How well do first-principles methods describe ErAg2In (Fm-3m)?

Lattice constant a. Calculations give 6.893 Å with GGA-PBEsol. In the lab it is 6.882 Å (diffraction).

Volume. Calculations give 21 Å³/atom with PET-OMat-S (machine-learned potential), 20.51 Å³/atom with r2SCAN meta-GGA and 20.47 Å³/atom with GGA-PBEsol. Measurements give 20.37 Å³/atom (diffraction).